Calculated properties

monoclinic Zn₂ZrHf₃N₂ [Cm, #8] by HSE06 → computed band gap 0.00 eV
orthorhombic SiTeS [I2₁2₁2₁, #24] by LDA (VWN) → computed band gap 1.07 eV
orthorhombic Hg₆STe₅ [C222, #21] by r²SCAN → computed band gap 0.00 eV
hexagonal CuRbSe [P6₃/mmc, #194] by HSE12 → computed band gap 1.66 eV
fluorite-type CuAl₂ by HSE06 → computed band gap 0.00 eV; vs expt.: CuAl2 (CuAl2 type, I4/mcm): band gap 0 eV (a metal, no gap)
rhombohedral TlO₃Cl [R3m, #160] by HSE06 (remark: doubtful: it relaxed to a cell whose proportions differ from the given one's by over 8%) → computed band gap 5.59 eV
rhombohedral SrB₂SiO₆ [R-3, #148], fixed CaB₂SiO₆ cell by HSE06 → computed band gap 7.64 eV
orthorhombic CaSrO₂ [Pnma, #62] by HSE06 → computed band gap 4.58 eV
rhombohedral RhKF₆ [R-3, #148] by WC → computed band gap 0.00 eV
β-tin by TPSS → computed band gap 0.00 eV; vs expt.: band gap 0 eV (a metal, no gap)
Ge3Si [C2/m] by PBEsol → computed band gap 0.31 eV
tetragonal GdTeSe₂O [P4/nmm, #129], fixed LaTeSe₂O cell by PBEsol → computed band gap 0.00 eV
Ti4Cr [I4/m], +1.5% biaxial strain in the (001) plane by BLYP → computed band gap 0.00 eV
trigonal TlSrCsCl₆ [P312, #149] by HSE06 → computed band gap 3.85 eV
monoclinic PbGe₂ [Cm, #8] by HSE06 → computed band gap 0.00 eV
MgSc2Se4 [I-42m], on the lattice of MgAl2Se4 by DD-r²SCANH → computed band gap 3.37 eV; vs expt.: MgSc2Se4 (Fd-3m): optical gap 2.3 eV (a weak edge, below a stronger one near 2.8 eV, at 295 K, from a Tauc plot of absorption, on a powder)